First-principles data

r2SCAN gives monoclinic Sr$_2$SiSeS$_3$ (space group P2$_1$) (remark: without LO-TO splitting) a highest-frequency Γ mode without LO–TO splitting of 532 1/cm.
a calculation of effective masses (r2SCAN on HSE06's structure, without spin-orbit coupling) gives rhombohedral SrCdGe$_2$O$_6$ (space group R3) a ⟨m$_h$*⟩ of 4.47 m0, a conduction-band density of states effective mass of 0.28 m0, an electron effective mass in the lightest direction of 0.29 m0, an electron effective mass in the heaviest direction of 0.29 m0, an interband spacing to the next-higher band at the electron band edge of 4.10 eV and a valence-band DOS effective mass of 13.34 m0.
HSE06+D3 gives trigonal Lu$_2$O$_2$S (space group P$\bar{3}$m1) a calculated smallest direct band-gap energy E$_g$,dir of 4.30 eV, a ρ of 9.15 g/cm^3 and an energy above the convex hull of competing phases of -120 meV atom⁻¹. As measured, Lu2O2S (P-3m1) has an optical gap of 4.48 eV (at an unstated temperature, by diffuse reflectance, on a powder) and a density of 9.02 g/cm³ (hexagonal).
HSE06 gives orthorhombic CsYZnTe$_3$ (space group Cmcm) a calculated smallest direct band-gap energy E$_g$,dir of 2.18 eV.
r2SCAN+D4 gives Hg3SiO2F6 (space group P-3m1) an atomic volume of 16.2 Å³/atom.
r2SCAN+rVV10 gives NbSe2Br2 (space group P-1) a maximum eigenvalue of the hole effective-mass tensor of 6.51 m0, a splitting between the top two valence bands at the VBM of 1.12 eV, a minimum interband spacing to the next-higher band over near-edge electron states of 0.59 eV, a minimum splitting between the top two valence bands near the VBM of 0.78 eV and an avg. intralayer hole eff. mass of 3.65 m0.
phonons alone in PBEsol, at 300 K predicts that hexagonal Th$_3$OsIr$_2$Sn$_3$ (space group P$\bar{6}$2m) has an electron MFP at 300 K of 5.6 nm.
r2SCAN+rVV10 gives trigonal K$_4$Na$_4$Ni$_3$Ga$_4$ (space group P$\bar{3}$m1) a width of the spectral range with hyperbolic behavior of 0.00 eV, a C* of 16, a CIE 1976 lightness (L*) of 83, a CIELAB a* of 0.00, a b* component in CIE L*a*b* color space of 16 and a lowest principal plasma energy of 1.28 eV.
r2SCAN+rVV10, from the Fermi surface gives hexagonal MoPo$_2$Se$_2$ (space group P$\bar{6}$m2) an average plasma frequency ω$_p$ of 6.43 eV.
HSE06 gives cubic perovskite TlCaF$_3$ a magnetic moment per atom of 0.00 Bohr magnetons per atom.
phonons alone in r2SCAN, at 300 K gives Ni2ZnAl (space group Fm-3m) a mean free path of conduction electrons at 300 K with the r2SCAN meta-GGA of 14.8 nm.
PBEsol gives Ti3HgC (space group Pm-3m) an atomic volume of 14.6 Å³/atom.
r2SCAN+rVV10 with independent particles and HSE06's gap, where absorption reaches 1 per μm gives tetragonal TeBr$_2$Cl$_2$ (space group I$\bar{4}$2m) a photon energy at α = 1 × 10⁴ cm⁻¹ of 3.62 eV.
r2SCAN+rVV10 predicts that rhombohedral Ag$_3$SI (space group R3) has an atomic volume of 23.0 Å³/atom. As measured, Ag3SI (R3) has a volume of 23.06 Å³/atom (diffraction).
r2SCAN gives NaPdH2 (space group P4/mmm) a ρ of 5.06 g/cm^3, an energy above the convex hull of competing phases of -10 meV atom⁻¹, an E$_{coh}$ of 2.77 eV atom⁻¹ and a Fermi-level density of states of 0.13 per eV per atom.
r2SCAN gives monoclinic TlTaCl$_6$ (space group C2/c) an optical dielectric constant of 4.05.
r2SCAN gives monoclinic FePTe (space group P2$_1$/c) a ρ of 7.16 g/cm^3, an energy above the convex hull of competing phases of 74 meV atom⁻¹ and an E$_{coh}$ of 3.67 eV atom⁻¹.
PET-MAD, harmonic, on a structure that the potential relaxed and DFT didn't predicts that orthorhombic MoO$_3$·H$_2$O (space group Cmc2$_1$) has a lowest zone-center optical phonon frequency (MLIP, imaginary shown as negative) of -205 1/cm, a highest Γ-point phonon frequency without LO-TO splitting (machine-learning potential) of 3642 1/cm, a lowest phonon frequency at cell-doubling wavevectors from a machine-learning potential (negative if imaginary) of -217 1/cm, a frequency of the most unstable phonon mode with a machine-learned interatomic potential (negative, or 0 if all modes are stable) of -217 1/cm and a highest phonon frequency from a machine-learned interatomic potential of 3652 1/cm.
PBE, from the optical spectrum predicts that tetragonal Mg$_6$Pd (space group I4/mmm) (wavelength: 532, thickness: 10) has an ω$_p$,intra of 7.08 eV.
r2SCAN predicts that orthorhombic Mn$_3$B$_4$ (space group Immm) has a maximum local moment m$_{max}$ of 2.45 Bohr magnetons, a μ$_{0M}$ of 1.44 T, a magnitude of the spin polarisation of the Fermi-level density of states of 14 % and a ferromagnetic stabilization energy relative to the lowest competing magnetic order of 34.4 meV per magnetic atom. Measurements on it find an ordered moment of 2.92 μB (orthorhombic, for Mn, 4.2 K, Mn I site).
r2SCAN predicts that monoclinic K$_3$InSiS$_4$ (space group P2$_1$) has a magnetic moment per atom of 0.00 Bohr magnetons per atom.
r2SCAN predicts that orthorhombic NaHf$_2$N$_3$ (space group Cmcm) (remark: or more) has a maximum eigenvalue of the hole effective-mass tensor of 50 m0.
r2SCAN predicts that rhombohedral BeZr$_3$N$_4$ (space group R3m) has a magnetic moment per atom of 0.00 Bohr magnetons per atom.
r2SCAN predicts that anticotunnite Na$_2$S has an atomic volume of 21.1 Å³/atom. Measurements on Na2S (Fm-3m) find a volume of 23.39 Å³/atom (diffraction).